Calculated properties

With r²SCAN, we obtain for BIBO (BiB3O6) a volume of 11 Å³/atom. Experiment gives it a volume of 11.13 Å³/atom (diffraction).

With r²SCAN, we obtain for RuAl2 (P6222) a volume of 14 Å³/atom.

With r²SCAN, we obtain for Pt10Ag7GaB2 (Cm) a volume of 15 Å³/atom.

Calculations on Ti12Pt2Au4C9 (P-3m1) with r²SCAN yield a volume of 12 Å³/atom.

Calculations on Sc4Sb2O (I4/mmm) with r²SCAN yield a volume of 20 Å³/atom.

Calculations on Li4Cr5F30 (P-1) with r2SCAN+U+rVV10 yield a volume of 11 Å³/atom.

Calculations on Ir4Cu2Ga9 (Cm) (no spin) with r²SCAN yield a volume of 16 Å³/atom.

Calculations on RbNbTeO6 (Imma) with r²SCAN yield a volume of 15 Å³/atom.